Calculated properties

Within PBE, NbSi3C4 [P-4m2] (remark: doubtful: it includes the strain energy of another functional's geometry) is found to have a formation energy of 0.01 eV per atom.
Within Tersoff (force field), ordered Si0.5Ge0.5 [Cm] (+1.2% biaxial strain in the (001) plane) is found to have a volume of 21.6 Å³ per atom.
Within rVV10, B2 HfIr (remark: doubtful: the cell is unstable against strain in DFT) is found to have an elastic constant C11 of 174.2 GPa, an elastic constant C12 of 209.1 GPa and an elastic constant C44 of 67.32 GPa.
Within r²SCAN, Al4AsSb3 [Cmmm] (at 6 GPa) is found to have a volume of 19.3 Å³ per atom.
KSc3VP4 [P-43m] (+2.4% biaxial strain in the (001) plane) was studied in LDA, where its density equals 2.459 g/cm³, its mean distance to the nearest neighbour equals 2.471 Å, its shortest distance from Sc to its first shell of neighbours equals 2.571 Å, its longest distance from Sc to its first shell of neighbours equals 2.579 Å and its strain normal to the (001) plane equals -3.206 %.
Within MACE-MPA-0 (machine-learned potential), Y2In3N5 [R-3m] is found to have a volume of 13.8 Å³ per atom.
Within rVV10, Ga2TeSe [P-6m2] (at 2 GPa) (remark: without LO-TO splitting) is found to have a highest zone-center phonon frequency of 286 cm⁻¹.
Within GFN1-xTB (tight binding), WTiSSe3 [P3m1] is found to have a density of states within about 0.2 eV of the Fermi level of 0.325 states/eV per atom.
Within PBEsol, ScPb2NbO6 [P4/mmm] (remark: doubtful) is found to have a hole mass (harmonic mean over directions) of 0.445 m_e.
Within PBEsol, a sheet of PbTaVS6 (remark: doubtful: it includes the strain energy of another functional's geometry) is found to have a formation energy of -0.65 eV per atom.
LaLuO3 [P3m1] (+4.5% shear strain between [0001] and [1-100]) was studied in PBEsol, where its calculated smallest direct gap equals 4.221 eV. Measurements on unstrained LaLuO3 (perovskite, Pnma) find an optical gap of 5.6 eV.
ordered MoS0.25Se1.5Te0.25 [Pm] (+3% uniaxial strain along [010]) was studied in PBE+D3(BJ), where its lattice constant a equals 5.651 Å, its lattice constant b equals 3.388 Å, its lattice constant c equals 12.76 Å, its density equals 6.918 g/cm³, its mean distance to the nearest neighbour equals 2.507 Å and its shortest distance from S to its first shell of neighbours equals 2.392 Å.
ordered In0.5Ga0.5AlO3 [Cm] (-1% uniaxial strain along [100]) was studied in PBE, where its longest distance from O to its first shell of neighbours equals 1.957 Å and its mean transverse strain equals 0.346 %.
Within PBEsol, AlMoPt2 [Pmm2] is found to have a formation energy of -0.54 eV per atom.
rock-salt MgO (+4.5% biaxial strain in the (111) plane) was studied in LDA, where its volume equals 9.9 Å³ per atom. Experiment gives unstrained MgO (Fm-3m) a volume of 9.35 Å³/atom (300 K, diffraction).
Ga4N3P [P-43m] was studied in r²SCAN+D3(BJ), where its volume equals 13.5 Å³ per atom.
TiSn3O8 [Immm] was studied in PBEsol, where its hole mass (harmonic mean over directions) equals 1.547 m_e.
ordered Hf0.5Zr0.5GeO4 [Amm2] was studied in PBEsol (remark: doubtful), where its hole mass (harmonic mean over directions) equals 1.539 m_e.
Within PBE, Ni3Fe [Pmmn] is found to have a density of states within about 0.2 eV of the Fermi level of 0.891 states/eV per atom, a spin polarisation near the Fermi level of -63.79 %, a largest spin moment on one atom of 2.844 μB and an energy relative to the R-3m structure of -63.34 meV/atom. Measurements on Ni3Fe (Pm-3m) find an ordered moment of 2.75 μB (for Fe, neutron diffraction).
Within AM05, InYSc2N4 [Pmm2] is found to have a hole mass (harmonic mean over directions) of 0.368 m_e.
Within rev-vdW-DF2, a sheet of SbNbC2 (on the lattice of SbVC2) is found to have a calculated band gap of 0.69 eV.
BiSb [F-43m] was studied in RPBE, where its density of states within about 0.2 eV of the Fermi level equals 0.498 states/eV per atom and its mean Fermi velocity equals 5.843 10⁵ m/s.
Within rev-vdW-DF2, SnGeO3 [C2/m] is found to have a mean electron effective mass of 0.42 electron masses.
Within HSE06, TiNbO4 [I-4m2] is found to have a largest spin moment on one atom of 0.610 μB.